Calculated properties

When Cs4Sb3As3 (Cm) is calculated with GGA-PBE, the volume is 47 Å³/atom.

When the lithium copper zirconium antimonide LiCuZr4Sb6 (I-42m) is calculated with LDA, the volume is 22 Å³/atom.

We ran GGA-PBEsol on Cd3SeS2 (Imm2) and found that its volume is 26 Å³/atom.

When α-quartz GeO2 (P3_121) is calculated with rigid-ion Morse (force field), the volume is 17 Å³/atom. Experiment gives it a volume of 13.54 Å³/atom (298 K, diffraction).

When La4Ag8MgIn3 (Pm-3m) is calculated with GGA-PBE, the volume is 24 Å³/atom.

We ran PET-OMAD-S (machine-learned potential) on Ga3AlPSb3 (Pm) and found that its volume is 26 Å³/atom.

When Sn3SiC4 (P-43m) is calculated with PET-OMat-S+D3(BJ) (machine-learned potential), the volume is 14 Å³/atom.

We ran TPSS on the K-In compound KIn3 (Fm-3m) and found that its volume is 29 Å³/atom.

We ran GGA-PBE on Zr2CN (P4/mmm) and found that its volume is 13 Å³/atom.

When Pd (Fm-3m) is calculated with GGA-PBEsol, the volume is 15 Å³/atom. When it is measured, the volume is 14.75 Å³/atom (diffraction).

We ran PBE+D3(BJ) on As2Se3 (P2_1/c) and found that its volume is 24 Å³/atom. When it is measured, the volume is 25.62 Å³/atom (diffraction).

When Ge3N2O3 (Cmcm) is calculated with r2SCAN+rVV10, the volume is 11 Å³/atom.

We ran MACE-MPA-0 (machine-learned potential) on Ti2GeSiO8 (C2) and found that its volume is 20 Å³/atom.

When the indium sulfide InS (Pnnm) is calculated with MACE-MPA-0 (machine-learned potential) (remark: doubtful: it relaxed to a cell whose proportions differ from the given one's by over 8%), the volume is 25 Å³/atom. When it is measured, the volume is 23.29 Å³/atom (diffraction).

When the magnesium aluminum indium sulfide MgAlInS4 (Imma) is calculated with GGA-PBE, the volume is 21 Å³/atom.

We ran r²SCAN on face-centered cubic Au and found that its volume is 18 Å³/atom. Measurements on Au (Fm-3m) find a volume of 16.88 Å³/atom (293 K, diffraction).